Computed values

We ran GLLB-SC on chalcopyrite cadmium germanium phosphide(110) surface (space group I-42d, tetragonal) (6.1 Å film) and found that its calculated lowest direct bandgap is 1.583 eV. Experiment gives bulk CdGeP2 (chalcopyrite, I-42d) a band gap of 1.72 eV.

We ran GGA-PBEsol on a neutral O vacancy (site 1 of 4) in HfTiO4 (space group P21) (24-atom cell, from the pure elements) and found that its defect formation enthalpy ΔH_f is 5.6 eV.

When a sheet of tungsten trisulfide (WS3) (space group P4/ncc, tetragonal) (1 layer) is calculated with PET-OMAD-S+D3(BJ) (machine-learned potential), the formation enthalpy is -0.2 eV per atom.

We ran r²SCAN on a neutral Mn vacancy in LiMn2InTe4 (space group I-42m) (32-atom cell) and found that its calculated widest band gap in the vicinity of the Fermi level is 1.059 eV and its calculated HOMO-LUMO energy gap ΔE_HL is 0.000 eV.

When CdZn2Te3(11-20) surface (space group P3m1, trigonal) (4.3 Å film) is calculated with PBE+D3, the calculated energy gap is 2.3 eV.

We ran GGA-PBEsol on the (110) face of stishovite (silica) (5.9 Å film) and found that its specific surface energy is 1.1 J m-2. Measurements on SiO2 (amorphous) find a mean surface energy of 0.27 J/m² (surface enthalpy).

We ran revTPSS on MgSn5O6 (space group Pm) (remark: doubtful: it includes the strain energy of another functional's geometry) and found that its formation enthalpy is -1.6 eV per atom.

When NbW2Mo3(010) surface (space group Amm2, orthorhombic) (9.0 Å film) is calculated with GGA-PBE, the specific surface energy is 2.9 J m-2.

We ran GGA-PBE on ordered Sn0.5Ge0.5S0.5Te0.5(010) surface (space group Cm, monoclinic) (8.4 Å film) and found that its electron affinity (EA) is 3.9 eV.

When IrPtRh4Co6 (space group P1) is calculated with PET-OMat-S (machine-learned potential), the Hill-averaged shear modulus G_H is 94.76 GPa, the VRH Young's modulus is 236.7 GPa, the highest Gamma-point phonon wavenumber of the calculated cell is 256.3 cm-1, the excess enthalpy over a mechanical mixture of Cm IrRh2Co3 and Cm PtRh2Co3 is 4.732 meV/atom, the Poisson's ratio ν_H in the Hill approximation is 0.249 and the aggregate compressional wave velocity V_P is 4.781 km s⁻¹.

When a neutral Ar interstitial in Ge (space group Ia-3) (32-atom cell) is calculated with r²SCAN, the N(E) within ~0.4 eV of E_F is 0.194 states/eV per atom.

When the (001) face of hafnium germanate (HfGeO4) (space group P2/c, monoclinic) (9.9 Å film) is calculated with GGA-PBEsol, the ionisation energy is 5.8 eV.

When Bi substituting for Sn (BiSn) in ordered Sn0.25Si0.75 (space group P-4m2, tetragonal) (1 in 8) is calculated with mBJ, the calculated widest band gap in the vicinity of the Fermi level is 0.450 eV and the calculated HOMO-LUMO energy gap ΔE_HL is 0.000 eV.

When chalcopyrite copper aluminum disulfide(110) surface (space group I-42d, tetragonal) (7.5 Å film) is calculated with PET-MAD-S 1.6 (machine-learned potential), the specific surface energy is 0.6 J m-2.

We ran r2SCANh on ordered BaZr0.5Ti0.5O3 (space group Fm-3m, cubic) and found that its calculated energy gap is 3.7 eV. In the lab, BaZr0.5Ti0.5O3 (alloy, Pm-3m) shows a band gap of 3.3 eV (diffuse reflectance).

We ran GGA-PBE on the (010) face of calcium metavanadate (CaV2O6) (space group C2/m, monoclinic) (3.7 Å film) and found that its specific surface energy is 0.3 J m-2.

We ran r²SCAN on a neutral O vacancy (VO) (site 1 of 2) in ordered Ga0.5Al1.5O3 (space group R3, rhombohedral) (40-atom cell, from the pure elements) and found that its defect formation enthalpy ΔH_f is 6.0 eV.

We ran PBE+D3 on wurtzite gallium arsenide(11-20) surface (space group P63mc, hexagonal) (10.0 Å film) and found that its electron affinity (EA) is 3.8 eV. Experimentally, GaAs (F-43m) has an electron affinity of 4.07 eV (300 K).

We ran GGA-PBEsol on a (0001) film of rhodium (Rh) (about 11 Å thick, with Ru for the outermost Rh) and found that its N(E) within ~0.2 eV of E_F is 1.520 states/eV per atom.

When ordered Ga0.2Al0.8(001) surface (space group C2/m, monoclinic) (6.1 Å film) is calculated with GGA-PBEsol, the specific surface energy is 1.1 J m-2.

We ran GGA-PBEsol on Al3BP4 (space group P-43m, cubic) and found that its calculated energy gap is 1.0 eV.

We ran GGA-PBEsol on Pb substituting for Cu (Pb_Cu) in sulvanite-type copper vanadium selenide (1 in 12) and found that its total magnetic moment per cell is 1 μ_B and its maximum atom-resolved spin moment is 0.370 μ_B.

When Sb substituting for Se (SbSe) in ordered Cd0.5Zn0.5S0.5Se0.5 (space group P3m1, trigonal) (under -1.5% of biaxial strain in the (0001) plane (on the ordered crystal's own axes), 1 in 9) is calculated with DFT-LDA, the unit cell dimension a is 3.895 Å, the length of lattice vector c is 6.830 Å, the ⟨d⟩ from the doped site to its 4 NNs is 2.620 Å and the change in average atomic volume is 1.083 %.

When VGeO4 (space group Cmmm, orthorhombic) is calculated with GGA-PBE, the mean atomic volume is 10 Å^3/atom.